tetragonal ZrO₂, +3% shear strain between [100] and [001]; PBEsol (remark: without LO-TO splitting); ω_max(Γ): 642 cm⁻¹; vs measured: unstrained ZrO2 (tetragonal, P42/nmc): highest zone-centre phonon 648 cm⁻¹ (powder, Raman spectroscopy)
V₅Pt (space group Cmmm), on the lattice of Ta5Pt; r²SCAN (remark: doubtful; without LO-TO splitting); ω_max(Γ): 392 cm⁻¹
ScAl₅N₆ (space group P-4m2), -1.6% biaxial strain in the (110) plane; DD-RSH-CAM; calculated bandgap energy: 4.57 eV
TiTaMoIr (space group F-43m); r²SCAN; density of states N(E) averaged over approximately E_F ± 0.2 eV: 0.249 states/eV per atom; average electron speed at the Fermi level: 4.768 10⁵ m/s; ħω_p (directional average): 3.780 eV; direction-averaged resistivity scaling figure of merit (ρ_0λ): 21.23 10⁻¹⁶ Ω m²
GaAlS₃ (space group Cc), +0.5% uniaxial strain along [001]; LDA+SOC; calculated minimum direct energy gap: 2.038 eV
Ga2AlPAs2 (space group P3m1); ωB97X; volume: 21.9 Å³/atom
AlB2-type VB₂ (space group P6/mmm); r²SCAN+rVV10; density of states N(E) averaged over approximately E_F ± 0.4 eV: 0.369 states/eV per atom
Ba₄SbICl₄ (space group Cm); TASK; calculated bandgap energy: 2.87 eV
Ir₄In₄AlB (space group C2/m); PET-OMAD-S (machine-learned potential); volume: 16.5 Å³/atom
LuGaNb2O8 (space group Cm); MACE-MPA-0 (machine-learned potential); bulk modulus B_0: 140 GPa
ZnAl₃ (space group P-6m2); HISS; C13: 63.65 GPa; C33: 107.5 GPa; C44: 10.76 GPa; Poisson's ratio (Voigt–Reuss–Hill average): 0.387; isotropic aggregate V_P: 5.269 km/s; polycrystalline transverse sound velocity: 2.261 km/s
PtNiSi (space group P3m1), +1.2% uniaxial strain along [1-100]; MACE-MPA-0 (machine-learned potential); strain-induced change in total energy: 0.817 meV per atom; uniaxial tensile stress (negative in compression): 1.569 GPa
VWRh₆ (space group P4/mmm); PET-MAD-S 1.6 (machine-learned potential); C44: 172.6 GPa; Poisson's ratio (Voigt–Reuss–Hill average): 0.259; isotropic aggregate V_P: 5.852 km/s; polycrystalline transverse sound velocity: 3.339 km/s; elastic Debye temperature θ_D: 461.0 K
TiRhAg2 (space group I4/mmm), at 4.5 GPa; LDA; density of states N(E) averaged over approximately E_F ± 0.2 eV: 0.406 states/eV per atom; average electron speed at the Fermi level: 4.184 10⁵ m/s
CdZnS₂ (space group Pmn2₁); r²SCAN; volume: 22.3 Å³/atom
NiAu (space group P4/nmm); rMS-RPBEl; net magnetization: 0.34 μB per atom
Cu₄Zn₂Al (space group I4/mmm); MACE-MPA-0 (machine-learned potential); bulk modulus B_0: 97 GPa
CdHgZnSe₃ (space group Pmm2); r²SCAN (remark: without LO-TO splitting); ω_max(Γ): 218 cm⁻¹
CaAg2Ge2 (space group I4/mmm), -1% uniaxial strain along [110]; PET-MAD-S 1.6 (machine-learned potential); lowest ω_opt(Γ) (< 0 if imaginary): 61.70 cm⁻¹
Fe₆Co₄NiPd (space group C2/m); LDA (remark: doubtful: it includes the strain energy of another functional's geometry); enthalpy of formation: 0.11 eV atom⁻¹
GdAgGa₂Al (space group I-4m2); HSE06; lowest ω_opt(Γ) (< 0 if imaginary): 71.47 cm⁻¹
Al₂SiTe (space group I-42d); rSCAN; volume: 26.3 Å³/atom
chalcopyrite CuAlTe₂, -3% biaxial strain in the (100) plane; HSE06; calculated bandgap energy: 2.17 eV; vs measured: unstrained CuAlTe2 (I-42d): band gap 2.18 eV (single crystal, 80 K, absorption edge from transmission and reflection)
ZrZn₂ (space group P-62m); LDA (remark: doubtful: it includes the strain energy of another functional's geometry); enthalpy of formation: -0.30 eV atom⁻¹; vs measured: ZrZn2 (Fd-3m): formation enthalpy -148 kJ/mol (298 K)
NiPtF6 (space group R-3); HSE06; a: 5.054 Å; unit-cell parameter c: 13.62 Å; calculated density: 6.084 g cm⁻³; average nearest-neighbour interatomic distance: 1.942 Å; shortest Pt–neighbor distance in the first coordination shell: 1.933 Å; maximum distance from Pt to its first-shell neighbors: 1.933 Å; vs measured: a = 4.93, c = 13.68 Å (diffraction), density 6.35 g/cm³ (LiSbF6 type, powder)
Sc₂CoPd (space group P4/mmm); HSE06; net magnetization: 0.19 μB per atom
FrBr2 (space group C2/m); TASK; calculated bandgap energy: 2.46 eV
Ti₂NbB₂ (space group P4/mbm), on the lattice of Ti2VB2; BEEF-vdW; density of states N(E) averaged over approximately E_F ± 0.2 eV: 0.824 states/eV per atom
TiAgSn (space group F-43m); LDA (remark: not the ground state); net magnetization: 0.09 μB per atom
PtSbSe (space group Pmn2₁); r²SCAN; bulk resistivity at room temperature: 35.6 uOhm cm
Ba₄BiAsO₈ (space group Cmmm), on the lattice of Ba4BiSbO8; BEEF-vdW; calculated bandgap energy: 1.30 eV
ZrSn₂S₅Se (space group P3m1), on the lattice of TiSn2S5Se; r²SCAN+D3(BJ) (remark: without LO-TO splitting); ω_max(Γ): 375 cm⁻¹